First-principles data

compound & symmetry & system & functional & remark & result & experimental value \\
\hline
ordered Hf$_{0.25}$Zr$_{0.5}$Ti$_{0.25}$S$_2$ & P-4m2 & - & MACE-MPA-0 (machine-learned potential) & - & formation energy from the elements -1.21 eV/atom & - \\
ordered Sn$_{0.75}$Si$_{0.75}$Ge$_{0.5}$C & P3m1 & - & PET-MAD-S 1.6 (machine-learned potential) & without LO-TO splitting & top zone-centre optical mode 869 cm⁻¹ & - \\
W$_3$HfSe$_5$Te$_3$ & Pm & - & LDA & - & density of states within about 0.4 eV of the Fermi energy 0.353 states/eV per atom & - \\
titanium dioxide(B) & C2/m & uniaxially strained by -1.5% along [010] & vdW-DF-cx & - & electron effective mass 1.90 m₀ & unstrained TiO2 (anatase, I41/amd): electron mass = 1 m_e (smallest effective mass, slightly oxygen-deficient) \\
ScPb$_2$NbO$_6$ & P4/mmm & - & r2SCAN & without LO-TO splitting & top zone-centre optical mode 750 cm⁻¹ & - \\
La$_2$YLuO$_6$ & P3m1 & +1% axial strain along [0001] at fixed cross-section & PBE & - & mean nearest-neighbour distance 2.320 Å; smallest first-neighbour distance of oxygen 2.188 Å; distance from oxygen to the furthest atom in its first coordination sphere 3.139 Å & - \\
beta-Cu2HgI4 & I-42m & +1.2% biaxial strain in the (100) plane & GFN1-xTB (tight binding) & - & average volume per atom 33.9 A^3/atom & unstrained Cu2HgI4 (I-42m): volume = 32.45 Å³/atom (diffraction) \\
Ga2AlAs3 & Imm2 & +3% uniaxial strain along [010], other dimensions held & PBEsol & without LO-TO splitting & top zone-centre optical mode 341 cm⁻¹ & - \\
Pd$_3$Ni$_3$GeSi$_2$ & P-6 & (0001) biaxial strain, ε = +2.4% & PBE & - & density of states within about 0.2 eV of the Fermi energy 0.241 states/eV per atom & - \\
RbGeBrI$_2$ & Cm & - & PBE+D3(BJ) & - & calculated electronic band gap 0.74 eV & - \\
SrTiO3 & Amm2 & +1.6% uniaxial strain along [100] & PBEsol & - & frequency of the lowest Γ-point optical mode (negative values denote imaginary frequencies) -153.1 cm⁻¹; static refractive index n(0) averaged over directions 2.512 & unstrained SrTiO3 (cubic perovskite, Pm-3m): refractive index = 2.38 (at 633 nm, 298 K) \\
HfTiN & Pmn21 & - & r2SCAN & - & formation energy from the elements -1.41 eV/atom & - \\
InB$_5$N$_6$ & R32 & - & LDA & doubtful: it includes the strain energy of another functional's geometry & formation energy from the elements -0.97 eV/atom & - \\
TaMoGeSi$_3$ & P4mm & - & PBE & doubtful: it includes the strain energy of another functional's geometry & formation energy from the elements -0.34 eV/atom & - \\
La$_2$Ru$_6$InSi$_3$ & Pmm2 & uniaxially strained by +1.5% along [001] & PBEsol & - & mean lateral strain ε$_{lat}$ -0.507 % & - \\
Ca$_2$BiNbO$_6$ & Pmm2 & - & HSE06@PBE & - & calculated electronic band gap 2.59 eV & - \\
TaWS$_4$ & P-6m2 & (0001) biaxial strain, ε = +1% & rSCAN & - & density of states within about 0.2 eV of the Fermi energy 0.381 states/eV per atom & - \\
Sc$_3$Fe$_4$Si$_4$ & Immm & - & PBE & - & lattice parameter a 3.885 Å; b-axis lattice constant 6.546 Å; c 12.63 Å & - \\
LaAuO2 & R-3m & at 10 GPa & HSE06+D3(BJ) & - & calculated smallest valence-to-conduction band gap at the same k-point 3.671 eV & - \\
AlB$_3$N$_4$ & P3m1 & (11-20) biaxial strain, ε = +2% & PBE & - & strain component in the direction normal to (11-20) -0.662 % & - \\
GeVCSn & P3m1 & on the lattice of GeTaCSn & PBEsol & - & magnetic moment per atom 0.35 Bohr magnetons per atom & - \\
ordered Ga$_{0.5}$Al$_{1.5}$O$_3$ & R3 & shear strain of +1.5% between the [11-20] and [1-100] directions & PBEsol & - & mean nearest-neighbour distance 1.869 Å; smallest first-neighbour distance of gallium 1.903 Å; distance from gallium to the furthest atom in its first coordination sphere 2.109 Å & - \\
ZrSnO$_4$ & C2 & (001) biaxial strain, ε = +0.5% & PBEsol & - & calculated smallest valence-to-conduction band gap at the same k-point 2.671 eV & - \\
NbMoCo$_6$ & P-6m2 & - & PBEsol & - & density of states within about 0.2 eV of the Fermi energy 0.999 states/eV per atom & - \\
ReNiGe & F-43m & - & MACE-MPA-0 (machine-learned potential) & - & average volume per atom 15.0 A^3/atom & - \\
olivine lithium iron phosphate & - & uniaxially strained by +1% along [100] & PBEsol & not the ground state & lattice parameter a 10.33 Å; b-axis lattice constant 5.949 Å; c 4.668 Å; ρ 3.652 g/cc; mean nearest-neighbour distance 1.695 Å; smallest first-neighbour distance of phosphorus 1.532 Å & LiFePO4 (Pnma): a = 10.336, b = 6.007, c = 4.695 Å (powder X-ray diffraction, on the paper's own axes); unstrained LiFePO4 (olivine, Pnma): density = 3.6 g/cm³ (theoretical density) \\
L12 Au$_3$Cu & - & - & r2SCAN & doubtful & density of states within about 0.2 eV of the Fermi energy 0.248 states/eV per atom & - \\
Ge3Si & P63mc & - & PBE & - & lattice parameter a 4.013 Å; c 13.16 Å; ρ 4.451 g/cc; mean nearest-neighbour distance 2.441 Å & - \\
InAlN2 & R3m & - & WC & - & formation energy from the elements -0.77 eV/atom & - \\
rutile tin dioxide & - & uniaxially strained by +1.5% along [100] & PBEsol & doubtful & frequency of the lowest Γ-point optical mode (negative values denote imaginary frequencies) 108.6 cm⁻¹ & - \\
ordered Sn$_{0.5}$Si$_{0.5}$S$_2$ & P-4m2 & - & LDA & - & electron effective mass 0.45 m₀ & - \\
wurtzite indium antimonide & - & - & PBE & - & average volume per atom 36.1 A^3/atom & InSb (F-43m): volume = 33.98 Å³/atom (diffraction) \\